First-principles data

CuNbO₃F [P-1] / DFT (r2SCAN) / volume: 11.6 Å³/atom; vs expt.: volume 12.44 Å³/atom (diffraction)
Li2BeCl4 [Pnma] / DFT (r2SCAN) / volume: 18.8 Å³/atom
Na₂Ni₇O₁₄ [P-1] / r2SCAN+U / volume: 11.6 Å³/atom
Rb₂Pb(SeO₃)₂ [R-3m] / r2SCAN+rVV10 / volume: 18.5 Å³/atom
Li6CuGa2 [R-3m] / DFT (r2SCAN) / volume: 14.5 Å³/atom
Ho(TeO3)Cl [Pnma] / r2SCAN+rVV10 / volume: 18.8 Å³/atom; vs expt.: volume 19.18 Å³/atom (diffraction)
SnVO₄ [Cmmm] / DFT (r2SCAN) / volume: 10.9 Å³/atom
Y₂CuO₄ [Cmce] / r2SCAN+U / volume: 12.6 Å³/atom
Fe3Ni2 [P4/mmm] / DFT (r2SCAN) / volume: 11.3 Å³/atom
Ti4SiC2 [Cmcm] / DFT (r2SCAN) / volume: 12.7 Å³/atom
TcIr3 [P63/mmc] / DFT (r2SCAN) / volume: 14.1 Å³/atom
AgHg₄ [Im-3m] / DFT (r2SCAN) / volume: 27.4 Å³/atom
Li2SrSnTe4 [I-42m] / r2SCAN+rVV10 / volume: 31.6 Å³/atom
AgFe(SeO4)2 [C2/m] / r2SCAN+U / volume: 13.7 Å³/atom
Sc3Ni2Al3 [P-62m] / DFT (r2SCAN) / volume: 17.0 Å³/atom
Fe₃Ni₃Pt₂ [Pmmm] / DFT (r2SCAN) / volume: 12.4 Å³/atom
Cu₆MgO₈ [Fm-3m] / DFT (r2SCAN) / volume: 12.2 Å³/atom
RaSbO₂I [Cmcm] / r2SCAN+rVV10 / volume: 25.7 Å³/atom
YAgHg₂F₈ [I4/mmm] / DFT (r2SCAN) / volume: 14.2 Å³/atom
Mo₂S₃ [P2₁/m] / DFT (r2SCAN) / volume: 16.7 Å³/atom; vs expt.: volume 16.48 Å³/atom (diffraction)
NaScTe₂ [R-3m] / DFT (r2SCAN) / volume: 29.0 Å³/atom
Bi2InSe4I [C2/m] / r2SCAN+rVV10 / volume: 28.8 Å³/atom
Gd2Fe2I [P63/mmc] / DFT (r2SCAN) / volume: 24.8 Å³/atom
Ag2SeO4 [Fddd] / r2SCAN+rVV10 / volume: 13.9 Å³/atom; vs expt.: volume 14.60 Å³/atom (diffraction)